Calculated properties

cubic copper vanadium selenide [P-43m, No. 215] was studied in GGA-PBEsol, where its average volume per atom equals 21.0 Å3/atom.
triclinic IrRh2Co3 [P1, No. 1] was studied in r2SCAN meta-GGA, where its total magnetic moment per atom equals 1.38 Bohr magnetons per atom.
Within GGA-PBE, P at the Se position (site 1 of 2) in tetragonal ordered K0.5Na0.5LiSe [P4mm, No. 99] (biaxial ε_∥ = +1% on (001), 6.25% P) is found to have an a of 4.409 Å, a unit-cell edge length c of 7.112 Å, an average of the 4 shortest interatomic distances from the doping site of 2.630 Å and a volume change per atom of 0.029 %.
Within PBE+D3(BJ), a 2D form of paraguanajuatite (bismuth(III) selenide) (1L) is found to have a m_e* of 0.11 m₀.
C at the N position (site 1 of 6) in trigonal In5AlN6 [P3m1, No. 156] (site fraction 1/18) was studied in SevenNet-l3i5 (machine-learned potential), where its energy of substitution equals 2.28 eV.
Within PET-OMat-S (machine-learned potential), the (11-20) surface of 9R-zinc sulphide (3.7 Å slab) is found to have a surface energy per unit area of 0.30 J/m2.
Mo at the W position in rhombohedral Na2SnWO6 [R-3, No. 148] (site fraction 1/4) was studied in BLYP (remark: doubtful: it includes the strain energy of another functional's geometry), where its energy of substitution equals 1.25 eV.
Within PBE+D3(BJ), monoclinic ordered Ta0.5Nb0.5VSe5 [Cm, No. 8] is found to have a volumetric mass density of 5.068 g/cc, a mean NN distance of 2.314 Å, an a of 12.77 Å, a b lattice parameter of 7.496 Å, a unit-cell edge length c of 8.452 Å and an angle between the a and c axes of the conventional cell of 109.3 degrees.
The (110) surface of AgAlTe2 [I-42d] (11.0 Å film) was studied in GGA-PBEsol (remark: doubtful: it includes the strain energy of another functional's geometry), where its surface energy per unit area equals 0.32 J/m2.
Cl substituting for O (6-fold site) in Sr2HfRuO6 [I4/m] (8.33% Cl) was studied in r2SCAN meta-GGA, where its D(E) averaged from about 0.4 eV below to about 0.4 eV above E_F equals 0.226 states/eV per atom, its DOS spin polarization near E_F equals -93.18 %, its total spin moment per cell equals 3 Bohr magnetons and its maximum spin magnetic moment on a single atom equals 1.389 Bohr magnetons.
Within GGA-PBEsol, a neutral Sb antisite on the As site (site 4 of 4) in rhombohedral ordered Ga0.6Al0.4As0.8Sb0.2 [R3m, No. 160] (30-site supercell, all Δμ = 0 relative to the elemental phases) is found to have a formation energy E_f of 0.76 eV.
Sb4S3Se3 [Pmn21] was studied in GLLB-SC, where its harmonic average of the effective mass of holes over crystal directions equals 0.941 m₀.
The (110) surface of α-tantalum metal (4.6 Å slab) was studied in GGA-PBEsol, where its work function Φ equals 4.70 eV. Measurements on the (110) surface of Ta (Im-3m) find a work function of 4.8 eV (single crystal, (110) face, linear temperature fit extrapolated to 0 K, thermionic emission).
The (010) surface of B33 ZrNi (9.9 Å slab) was studied in GGA-PBE, where its work function Φ equals 3.55 eV.
Within GGA-PBEsol, a neutral I vacancy in Cs3RbBr2I2 [R-3m] (32-atom cell, from the pure elements) is found to have a formation energy E_f of 3.66 eV.
A neutral Sn antisite on the S site in hexagonal Ta3SnS6 [P6_3/mcm, No. 193] (40-site supercell, all Δμ = 0 relative to the elemental phases) was studied in PET-OMAD-S (machine-learned potential), where its formation energy E_f equals 3.01 eV.
cubic AlB3N4 [P-43m, No. 215] was studied in GGA-PBE, where its average volume per atom equals 7.1 Å3/atom.
The (11-20) surface of AlCu [P-6m2] (12.4 Å film) was studied in GGA-PBEsol, where its D(E) averaged from about 0.2 eV below to about 0.2 eV above E_F equals 0.298 states/eV per atom.
monoclinic PbSiCl6 [C2, No. 5] was studied in PET-OMAD-S+D3(BJ) (machine-learned potential), where its average volume per atom equals 28.0 Å3/atom.
Within GGA-PBE, the (10-10) surface of hexagonal Pt2B [P6_3/mmc, No. 194] (10.2 Å slab) is found to have a work function Φ of 5.26 eV.
Within HSE06+D3(BJ), the (11-20) surface of rhombohedral ordered Cd0.5Hg0.5Se0.5Te0.5 [R3m, No. 160] (8.9 Å slab) is found to have an E_vac − E_VBM of 5.75 eV.
Within GGA-PBEsol, the (001) surface of orthorhombic ordered W0.5Mo0.5 [Imma, No. 74] (13.3 Å slab) is found to have a work function Φ of 4.79 eV.
Within GGA-PBE, the (11-20) surface of rhombohedral SrLi4CTe [R3m, No. 160] (4.3 Å slab) is found to have a mean NN distance of 2.325 Å, a geometric slab thickness excluding atomic radii of 3.745 Å and a shortest interatomic distance of 2.065 Å.
Within PBE+D3(BJ), monoclinic Hf2ZrSe6 [C2/m, No. 12] is found to have an E_f of -1.34 eV/atom.
The (11-20) surface of trigonal ordered Mg0.5Zn0.5O [P3m1, No. 156] (4.9 Å slab) was studied in HSE06@PBE, where its calculated band gap equals 3.71 eV. In experiments on Mg0.5Zn0.5O (alloy, P63mc), the band gap is 4.5 eV (film).
Within optB88-vdW, monoclinic Hf3VSe8 [C2/m, No. 12] (remark: doubtful) is found to have a calculated band gap of 0.00 eV.
The (11-20) surface of rhombohedral ordered Sn0.5Ge0.5Te [R3m, No. 160] (4.3 Å slab) was studied in GGA-PBE, where its calculated band gap equals 0.36 eV.
Within HSE06@PBE, Nb at the Hf position in scheelite hafnium germanate (site fraction 1/4) is found to have a calculated width of the largest electronic gap close to E_F of 3.227 eV, a calculated energy of the lowest unoccupied state relative to the highest occupied state of 2.304 eV, a total spin moment per cell of 1 Bohr magnetons and a maximum spin magnetic moment on a single atom of 0.733 Bohr magnetons.
monoclinic Mg2SnBr6 [C2/m, No. 12] was studied in HSE06@PBE, where its calculated direct gap E_g,dir equals 3.888 eV.
Within GGA-PBEsol, the (110) surface of MgZrRuIn [P4mm] (11.6 Å film) is found to have a work function Φ of 4.14 eV.
Within GGA-PBEsol, the (11-20) surface of Mg4S2SeTe [P3m1] (10.5 Å film) is found to have a mean NN distance of 2.465 Å, a geometric slab thickness excluding atomic radii of 9.569 Å and a shortest interatomic distance of 2.352 Å.
Within r²SCAN+D3(BJ), orthorhombic ordered InSnO3I0.5Br0.5 [Fmmm, No. 69] (remark: doubtful: it includes the strain energy of another functional's geometry) is found to have an E_f of -1.15 eV/atom.